Sn2CaBa3O9 (P-3m1, #164), neutral Ba monovacancy (site 2 of 2), calculated in a cell of 30 atoms
functional: v2-sregTM
average DOS within approximately ±0.4 eV of the Fermi level: 0.973 states/eV per atom

Cu5AgCo (R3m, #160), (11-20) surface plane, 6.5 Å thick
functional: PBEsol
work function φ: 4.5 eV

InZr2S4 (P2/m, #10), neutral interstitial In, calculated in a cell of 28 atoms
functional: PBEsol
average DOS within approximately ±0.4 eV of the Fermi level: 0.325 states/eV per atom

ZrTbSb (I4/mmm, #139)
functional: r2SCAN
average DOS within approximately ±0.2 eV of the Fermi level: 1.056 states/eV per atom
degree of spin polarisation around EF: -47.15 %
maximum local spin moment: 6.195 μ_B
observed: ordered moment 5.6 μB (powder, for Tb, 2 K, neutron diffraction)

AuIrSr2C (P4/mmm, #123)
functional: vdW-DF-cx
average DOS within approximately ±0.4 eV of the Fermi level: 0.346 states/eV per atom

GaAgCa2N (P21/m, #11), (001) surface plane, 14.7 Å thick
functional: PBEsol
work function φ: 2.5 eV

SnNi2S4 (Fd-3m, #227)
functional: PET-OMat-S (machine-learned potential)
heat of formation: -0.3 eV per atom

Ta4CN (C2/m), neutral Ta vacancy (next to 1 C and 2 N), 36-atom cell
functional: r2SCAN
average DOS within approximately ±0.4 eV of the Fermi level: 0.302 states/eV per atom

In2AuAg3MgCa (Cm, #8)
functional: mBEEF
remark: doubtful: it includes the strain energy of another functional's geometry
mixing enthalpy with respect to R-3m CaMgAu4In2 and R-3m CaMgAg4In2: 1.928 meV atom⁻¹

Sc2SiS (R-3m), (11-20) surface, 7.4 Å film
functional: HSE06
calculated energy band gap: 0.0 eV

TiS (P63/mmc)
functional: r²SCAN+SOC
average DOS within approximately ±0.4 eV of the Fermi level: 0.612 states/eV per atom

Mn2AlZn (P4/mmm)
functional: SOGGA
remark: doubtful: it includes the strain energy of another functional's geometry
mixing enthalpy with respect to P4/mmm MnAl and P4/mmm MnZn: -19.05 meV atom⁻¹

Pd3PtW2 (Pmm2, #25), (110) surface plane, 9.0 Å thick
functional: r2SCAN
average DOS within approximately ±0.2 eV of the Fermi level: 0.551 states/eV per atom

PdYGe2 (C2/m, #12), Pt-on-Pd substitution, substitution level 1/8
functional: HSE06
remark: doubtful: the cells may differ in a second way, such as a distortion that only some of them made, so their differences needn't come from the stated change
substitution energy E_sub: -0.5 eV

ZrNb2N (P4/nmm), (101) surface, 9.4 Å film
functional: HSE06
remark: doubtful: it includes the strain energy of another functional's geometry
specific surface energy: 2.5 J m⁻²

CaOBr (C2/m), sheet, 3 layers
functional: LDA
remark: doubtful
average electron effective mass: 0.94 m₀

NiInO3 (R3c, #161), (11-20) surface plane, 7.8 Å thick
functional: PBEsol
specific surface energy: 1.1 J m⁻²

LaPt4Ni (P-31m), Ga substituting for Pt (6-fold site), 1 in 24
functional: r²SCAN+SOC
remark: doubtful: it includes the strain energy of another functional's geometry
substitution energy E_sub: -0.4 eV

In2Sc4O (I4/mmm, #139), (001) surface plane, 7.5 Å thick
functional: PBEsol
work function φ: 3.6 eV

AlCuCr (P4/nmm, #129)
functional: AM05
average DOS within approximately ±0.4 eV of the Fermi level: 0.483 states/eV per atom

ordered PbSe0.75Te0.25 (Imm2, #44), (100) surface plane, 9.3 Å thick
functional: PBEsol
ionisation energy: 4.4 eV

Ta4Mo (R-3m), (0001) surface, 14.1 Å film
functional: PBEsol
work function φ: 3.8 eV

Al2NiNb (P4/mmm, #123), (110) surface plane, 6.0 Å thick
functional: PBEsol
average DOS within approximately ±0.2 eV of the Fermi level: 0.671 states/eV per atom

ordered Cd0.6Zn0.4Se0.4Te0.6 (Cm, #8), Hg-on-Cd substitution (next to 4 Se), substitution level 1/9
functional: AM05
remark: doubtful: it includes the strain energy of another functional's geometry
substitution energy E_sub: 0.7 eV